Calculated properties

| compound | space group | case | expt. | functional | remark | result |
|---|---|---|---|---|---|---|
| SnPb3S4 | Cmmm | at 6 GPa | - | r2SCAN | - | volume 23.8 Å³/atom |
| Ti6InAlC2 | P4/mmm | - | - | PET-OMAD-S (machine-learned potential) | - | incompressibility 146 GPa |
| GaAl2AsSb2 | P3m1 | -1.5% biaxial strain in the (0001) plane | - | r2SCAN | - | volume 26.3 Å³/atom |
| ordered Cd0.5Zn0.5O | P3m1 | -1% biaxial strain in the (0001) plane | - | PET-MAD-S 1.6 (machine-learned potential) | - | strain energy 1.263 meV/atom; mean in-plane stress σ∥ (positive = tensile) -1.486 GPa |
| SrCu2Ge2 | I4/mmm | - | a = 4.28, c = 10.31 Å | PBEsol | - | calculated density 6.637 g/cc; average nearest-neighbor distance 2.609 angstrom; lattice constant a 4.210 angstrom; c 10.16 angstrom; mean bond length between the Cu site and its 4 nearest neighbours 2.450 angstrom |
| Zr6NiTe2 | P-62m | - | - | PBEsol | - | heat of formation -0.66 eV per atom |
| SnSrTi2O6 | Fm-3m | - | - | r2SCAN | - | computed lowest direct bandgap 1.829 eV |
| w-BN | P63mc | - | BN (F-43m): volume = 5.91 Å³/atom (diffraction) | PBEsol | - | volume 5.9 Å³/atom |
| TiSnTaTe6 | - | sheet | - | r2SCAN | - | density of states N(E) averaged over approximately EF ± 0.2 eV 0.327 states/eV per atom |
| TiNbCr2C2 | P4mm | - | - | PBE | - | density of states N(E) averaged over approximately EF ± 0.2 eV 0.418 states/eV per atom |
| antiperovskite Ca3PbO | - | - | - | HSE06 | - | computed lowest direct bandgap 0.387 eV |
| cubic SrHfO3 | Pm-3m | - | - | PBEsol | - | volume 13.9 Å³/atom |
| InGa4AlN6 | Cm | +1% uniaxial strain along [100] | - | LDA | - | volume 11.6 Å³/atom |
| ZrSi | Cmcm | - | volume = 17.49 Å³/atom (diffraction) | PBEsol | - | volume 20.1 Å³/atom |
| Ge-IV | - | - | Ge (diamond structure, Fd-3m): bulk modulus = 74.9 GPa (295 K) | GFN1-xTB (tight binding) | - | incompressibility 63 GPa |
| CsS2 | I4/mmm | - | - | r2SCAN | - | lowest Γ-point phonon frequency excluding acoustic modes (imaginary reported as negative) 100.1 cm-1 |
| Ta3WC4 | C2/c | - | - | SevenNet-l3i5 (machine-learned potential) | - | volume 11.1 Å³/atom |
| Sr2Zr2P3Cl3 | Amm2 | - | - | PBE | - | lattice constant a 6.163 angstrom; cell parameter along the b axis 6.225 angstrom; c 13.08 angstrom; calculated density 3.686 g/cc; average nearest-neighbor distance 2.672 angstrom |
| ScBAs2 | Cm | -3% biaxial strain in the (001) plane | - | PBE | doubtful: the average over energy may be far from the value at the Fermi level itself, and can even change the other way | density of states N(E) averaged over approximately EF ± 0.4 eV 0.251 states/eV per atom |
| Ga6AlInP8 | Pm | - | - | PBE | - | computed lowest direct bandgap 1.304 eV |
| PbSb2O6-type SrSb2O6 | - | -2.4% biaxial strain in the (0001) plane | - | PBE | - | static relative permittivity 9.1 |
| LiCaP | P-62m | - | - | GW (G₀W₀@PBE) | - | computed lowest direct bandgap 2.548 eV |
| Pb2BiTaO6 | P4/mmm | - | - | PBE | - | heat of formation -1.47 eV per atom |
| Pt2Ni6GeSi7 | Pm | -1% biaxial strain in the (001) plane | - | PBEsol | - | density of states N(E) averaged over approximately EF ± 0.4 eV 0.316 states/eV per atom |